Calculated properties

MGGAC predicts that VSn₂S₅Se (space group Cm, #8) has a net moment of 0.11 μB per atom.
r²SCAN+D3(BJ)-ATM gives a neutral tantalum-on-aluminum antisite (site 2 of 4) in TiTaPt₂Al₄ (space group Pmm2, #25) (pure-element reservoirs, 32-atom supercell) (remark: doubtful: it includes the strain energy of another functional's geometry) a defect formation energy of 0.09 eV.
r2SCAN meta-GGA gives the (11-20) facet of CdHgZnTe₃ (space group P3m1, #156) (4.5 Å thick film) a theoretical band gap of 2.12 eV.
SevenNet-0 (machine-learned potential) predicts that Ti₂W₅C₃N₄ (space group P3m1, #156) has a shear modulus (Hill average) of 84.54 GPa, a Young's modulus (Hill average) of 236.1 GPa, an elastic constant C11 of 551.8 GPa, an elastic constant C12 of 343.3 GPa, an elastic constant C13 of 225.7 GPa and an elastic constant C33 of 723.3 GPa.
DFT (PBEsol) predicts that a zinc-for-palladium substitution in Ca₃Pd₄Al₄ (space group I-42m, #121) (on 1 of 12 sublattice sites) has a substitution energy of 1.22 eV.
r2SCAN meta-GGA gives the neutral indium vacancy in MgIr₂In (space group Fm-3m, #225) (32 atoms per supercell) a density of states within about 0.4 eV of the Fermi level of 0.533 states/eV per atom.
r2SCAN meta-GGA gives a sulfur-for-oxygen substitution in CuAuO₂ (space group P6₃/mmc, #194) (on 1 of 16 sublattice sites) a substitution energy of 1.92 eV.
BEEF-vdW gives a bismuth-for-selenium substitution (site 3 of 4) in NbSn₄S₆Se₄ (space group P3m1, #156) (on 1 of 12 sublattice sites) (remark: doubtful: the cells may differ in a second way, such as a distortion that only some of them made, so their differences needn't come from the stated change) a density of states within about 0.4 eV of the Fermi level of 0.207 states/eV per atom.
HSE06 hybrid DFT gives the (010) facet of CuAlSeTe (space group Cc, #9) (4.1 Å thick film) a theoretical smallest direct gap of 3.317 eV.
DFT (PBEsol) gives MnRhPt₆ (space group I4/mmm, #139) a lattice constant a of 5.486 Å and a lattice constant c of 7.769 Å.
DFT-LDA gives LaRuNiGa₂ (space group P4/nmm, #129) a density of states within about 0.2 eV of the Fermi level of 0.766 states/eV per atom.
r2SCAN meta-GGA predicts that a neutral Tl vacancy (next to 4 Br, 2 I and 1 Tl) in Tl5Br3I2 (space group C2/m) (30-atom cell, from the pure elements) has a defect formation energy of 2.13 eV.
PET-OMat-S (machine-learned potential) predicts that the (10-11) facet of Ti₃Nb₂Al₂ (space group R-3m, #166) (7.6 Å thick film) has a surface energy of 2.16 J/m².
DFT-LDA predicts that the (010) surface of AgHg2InS4 (space group Cm) (4.1 Å film) has an ionization potential of 6.02 eV.
r2SCAN meta-GGA gives Ga2SSe2 (space group Imm2) a lattice constant a of 3.835 Å, a lattice constant b of 11.40 Å and a lattice constant c of 5.563 Å.
DFT-LDA gives the (100) surface of CaPd2SiP (space group I4mm) (8.2 Å film) (remark: doubtful: it includes the strain energy of another functional's geometry) a surface energy of 1.33 J/m².
PET-OMAD-S (machine-learned potential) gives a gallium-for-silicon substitution in Be₂SnSiP₄ (space group I-4, #82) (on 1 of 5 sublattice sites) a substitution energy of 0.31 eV.
PET-MAD-S 1.6 (machine-learned potential) predicts that a cadmium-for-calcium substitution in Ca₂MgPd₄Sb₃ (space group P-4m2, #115) (on 1 of 8 sublattice sites) has a substitution energy of 2.64 eV.
MACE-MPA-0 (machine-learned potential) predicts that MnFe₇ (space group I4/mmm, #139) has an energy of formation of 0.03 eV per atom.
DFT (PBEsol) gives Sc₆CN₂ (space group C2/m, #12) a bulk modulus of 100 GPa.
PBEsol+SOC gives a zirconium-for-copper substitution in delafossite CuGaO₂ (space group R-3m, #166) (dopant: Zr, 25%) (remark: doubtful: the moment doesn't fit the electron count, so bands are partly filled on this k-mesh) a theoretical widest gap near the Fermi level of 0.490 eV and a theoretical gap between filled and empty levels of 0.000 eV. Measurements on undoped CuGaO2 (R-3m) find a band gap of 2.55 eV (powder, optical absorption).
GAM gives CaZn₂ (space group P6₃/mmc, #194) a density of states within about 0.4 eV of the Fermi level of 0.508 states/eV per atom.
r²SCAN+rVV10 gives an iridium-for-zirconium substitution in BaZrO₃ (space group I4/mcm, #140) (on 1 of 6 sublattice sites) a net spin moment of the cell of 1 μB and a largest spin moment on one atom of 0.533 μB.
DFT (PBEsol) gives Co₂NiPd (space group Pmm2, #25) a theoretical band gap of 0.00 eV.